[BEEF-vdW] Sc3SbSe2Te4 [Pm, monoclinic]: average volume per atom = 30 Å^3/atom
[evGW@r2SCAN] K2LaSbTe3S [Pm, monoclinic]: calculated direct gap Eg,dir = 2.724 eV
[DFT-HSE06] BaSiSe3 [C2/m, monoclinic]: calculated band gap Eg = 3.1 eV
[rigid-ion Morse (force field)] TiMnO3 [R3c], at 2.5 GPa: average volume per atom = 11 Å^3/atom [expt.: TiMnO3 (R-3) at ambient pressure: volume 10.89 Å³/atom (diffraction)]
[DFT-HSE06] ordered InCuHfSe2.5S0.5 [Pm, monoclinic], +1.5% [100] uniaxial strain: calculated direct gap Eg,dir = 0.952 eV
[TM] PrAuAl3 [I4mm, tetragonal]: magnetic moment = 0.4 μB per atom
[DFT-r2SCAN] SrPtCu4 [P-6m2, hexagonal]: crystallographic density Dx = 9.118 g/cm3, ⟨dNN⟩ = 2.618 angstrom, a = 5.245 angstrom, unit-cell parameter c = 4.104 angstrom, Pt-site bond length averaged over the 6 nearest neighbours = 2.576 angstrom
[DFT-r2SCAN] TiMnCo4Pb2 [P4/nmm, tetragonal]: calculated band gap Eg = 0.0 eV
[DFT-PBEsol] GeSi2O6 [C222, orthorhombic], -0.8% biaxial strain parallel to (001): CBM effective mass = 0.54 m₀
[DFT-PBEsol] CoZrNi2Si4 [Pmm2]: average volume per atom = 13 Å^3/atom
[HSE06+D3] C18H12N4 [P-1, triclinic], external pressure of 1.5 GPa: distance from hydrogen to the furthest atom in its first coordination sphere = 1.091 angstrom, ΔV/V0 = -10.11 %
[PET-OMat-S (machine-learned potential)] TiV2CrN4 [Cmmm]: average volume per atom = 9 Å^3/atom